DFT results

Q: What does PET-OMAD-S (machine-learned potential) give for Mg₃STe₂ in #44?
A: The heat of formation is -1.00 eV atom⁻¹.

Task: estimate the DFT-r2SCAN result for Ta₂Hf₂MoP₅ in #187.
Answer: 300 K lattice-scattering resistivity in the basal plane 62.03 μΩ cm, phonon resistivity ρph parallel to c at room temperature 484.6 μΩ cm, electron-phonon coupling constant λ 0.531 and electronic mean free path at room temperature 2.563 nm

Task: estimate the DFT-HSE06 result for ScSbSe in P4/nmm.
Answer: heat of formation -1.21 eV atom⁻¹

Task: estimate the DFT-HSE06 result for Sr2CuO4 in I4/mmm (at 16 GPa).
Answer: mean density of states in a window of roughly ±0.2 eV centred on EF 0.082 states/eV per atom

Q: What does DFT (LDA) give for Rb2SrMgBi2 in P-4m2?
A: The heat of formation is -0.68 eV atom⁻¹.

Q: What does MS-PBEl give for C54 TiSi₂ in #70?
A: The computed bandgap is 0.00 eV.
Measurements on TiSi2 (Fddd) find a band gap of 0 eV (face-centred orthorhombic, a metal, no gap).

Q: What does rSCAN give for IrPdCuGa in #216?
A: The computed bandgap is 0.00 eV.

Task: estimate the OFR2 result for NbW2Mo2C5 in P3m1.
Answer: mean density of states in a window of roughly ±0.2 eV centred on EF 0.293 states/eV per atom

Task: estimate the DFT-HSE06 result for MgAg₂SnS₄ in #111 (-3% equibiaxial strain in (001)).
Answer: cell length a 5.493 Å, lattice constant c 6.240 Å, ρ 4.296 g/cm^3, mean nearest-neighbor separation 2.448 Å, shortest S–neighbor distance in the first coordination shell 2.404 Å and maximum distance from S to its first-shell neighbors 2.565 Å

Task: estimate the PET-OMat-S (machine-learned potential) result for wolframite InTaO4 in P2/c (+0.5% biaxial strain in the (001) plane) (remark: without LO-TO splitting).
Answer: highest optical phonon frequency at Γ 776 cm^-1
Measurements on unstrained InTaO4 (P2/c) find a highest zone-centre phonon of 829 cm⁻¹ (powder, Raman scattering).

Task: estimate the DFT-PBEsol result for Ca₂LaBiO₆ in #148.
Answer: min. optical phonon freq. at Γ (imag. as negative) 125.7 cm^-1, mean high-frequency relative permittivity 4.596, polarization-averaged long-wavelength refractive index 2.144 and birefringence Δn (ne − no) -0.002

Q: What does DFT-HSE06 give for MgZn3O4 in P-4m2 (on the lattice of CdZn3O4)?
A: The computed bandgap is 2.69 eV.
As measured, MgZn3O4 (alloy, P63mc) has a band gap of 3.83 eV (film, optical absorption).

Task: estimate the DFT-PBEsol result for MnIr5 in P2/m (remark: doubtful: it relaxed to a cell whose proportions differ from the given one's by over 8%).
Answer: mean density of states in a window of roughly ±0.4 eV centred on EF 0.903 states/eV per atom, DOS spin polarization near EF 19.80 % and max. atomic spin moment ms 2.280 μ_B

Q: What does rVV10 give for InGa2AlSb4 in I-42m?
A: The compression modulus is 43 GPa.

Q: What does DFT-HSE06 give for BeZn₃Se₃Te in #25?
A: The heat of formation is -0.77 eV atom⁻¹.

Task: estimate the TPSSh result for Mg₃BN₃ in #123 (+2% equibiaxial strain in (001)).
Answer: computed minimum direct band gap 0.936 eV

Task: estimate the PBEsol+DMFT result for TaNbZn in #129.
Answer: largest paramagnetic-state d-shell local moment at long times 0.048 μ_B, max. d-shell μ_inst 1.721 μ_B and quasiparticle mass renormalization 1.031

Q: What does PET-MAD-S 1.6 (machine-learned potential) give for TaIrSi in #216 (uniaxial strain ∥ [111]: -3%)?
A: The min. optical phonon freq. at Γ (imag. as negative) is 203.3 cm^-1.

Q: What does DFT-HSE06 give for CoPtAl₂ in #4?
A: The volume per atom is 13.7 Å³ per atom.

Q: What does DFT-PBEsol give for ZnPbP₂ in #122 (+1% equibiaxial strain in (001)) (remark: without LO-TO splitting)?
A: The highest optical phonon frequency at Γ is 329 cm^-1.

Task: estimate the DFT-PBEsol result for ScZrP₂ in #166.
Answer: min. optical phonon freq. at Γ (imag. as negative) 181.1 cm^-1

Q: What does r2SCAN+D3(BJ) give for rhombohedral WS₂ (uniaxial strain ∥ [1-100]: -0.8%)?
A: The volume per atom is 17.9 Å³ per atom.
When unstrained WS2 (R3m) is measured, the volume is 17.74 Å³/atom (diffraction).

Task: estimate the HSE06+D3 result for ScSeF in #12.
Answer: shortest F–neighbor distance in the first coordination shell 2.177 Å and maximum distance from F to its first-shell neighbors 2.189 Å

Q: What does PBEsol+U+SOC give for CrAlH₆ in #148?
A: The net spin moment is 0.37 μB/atom.